Computed values

[MACE-MPA-0 (machine-learned potential)] ordered MnTe0.75Se0.25 (R-3m, no. 166): G_Hill = 26.09 GPa, polycrystalline Young's modulus (Hill) = 65.57 GPa, Poisson's ratio (Hill) = 0.256, longitudinal wave velocity of the polycrystalline aggregate = 3.613 km/s, vt (polycrystal) = 2.068 km/s, Debye characteristic temperature from elastic data = 239.9 K
[HSEsol] In4AlAs3Sb2 (Cm, no. 8), lattice fixed to that of In4AlP3Sb2: calculated minimum direct band gap = 0.604 eV
[optB88-vdW] CrFeAs2 (P-3m1, no. 164) (remark: doubtful: it includes the strain energy of another functional's geometry): formation energy per atom = -0.13 eV per atom
[r²SCAN] GeSc2Se2Te2 (I-4m2, no. 119): calculated band gap = 0.61 eV
[rev-vdW-DF2] Ga3B3N4P2 (P3m1, no. 156), lattice fixed to that of Al3B3N4P2: mean density of states in a window of roughly ±0.4 eV centred on EF = 0.235 states/eV per atom
[GGA-PBEsol] SnTiO4 (F-43m, no. 216) (remark: doubtful): formation energy per atom = -2.18 eV per atom
[GGA-PBEsol] WO2 (P42/mnm), on the lattice of CrO2: average nearest-neighbor distance = 1.838 Å, average nearest-neighbor distance at the 6-coordinate W site = 1.895 Å
[MACE-MPA-0 (machine-learned potential)] SrRuO3 (I4/mcm), +2.4% biaxial strain in the (001) plane: cell volume per atom = 12.8 A^3/atom [lab value: unstrained SrRuO3 (Pnma): volume = 12.08 Å³/atom (diffraction)]
[MACE-MPA-0+D3(BJ) (machine-learned potential)] baddeleyite TiO2: cell volume per atom = 9.7 A^3/atom [lab value: volume = 8.68 Å³/atom (diffraction)]
[PBE0] Al4TeSe2S (P3m1, no. 156): calculated minimum direct band gap = 2.783 eV
[GGA-PBEsol] Mg4CdZnO6 (P2/m), at 16 GPa: lattice parameter a = 5.136 Å, unit cell dimension b = 2.958 Å, lattice parameter c = 7.311 Å, theoretical density = 5.547 g/cm³, average nearest-neighbor distance = 2.058 Å, minimum first-shell coordination distance d_min of Zn = 2.129 Å
[GFN1-xTB (tight binding)] ordered Ga1.5Al0.5O3 (Cm, no. 8), +1.5% biaxial strain parallel to (001): cell volume per atom = 11.3 A^3/atom
[GGA-PBEsol] NbAg (P63/mmc): cell volume per atom = 19.7 A^3/atom
[r2SCAN0] tetragonal BaTiO3 (P4mm), at 8 GPa: calculated band gap = 4.38 eV [lab value: BaTiO3 (tetragonal, P4mm) at ambient pressure: band gap = 3.3 eV]
[GGA-PBE] CaSbBr (Fmmm, no. 69): theoretical density = 4.465 g/cm³, average nearest-neighbor distance = 2.939 Å, lattice parameter a = 6.947 Å, unit cell dimension b = 8.993 Å, lattice parameter c = 11.51 Å, average nearest-neighbor distance at the 4-coordinate Ca site = 2.976 Å
[PET-OMAD-S+D3(BJ) (machine-learned potential)] MgZnAsCl, two-dimensional crystal, biaxial strain ε∥ = +0.5%: energy relative to the unstrained structure = 0.477 meV atom⁻¹, average in-plane stress (tensile positive) = 0.457 N/m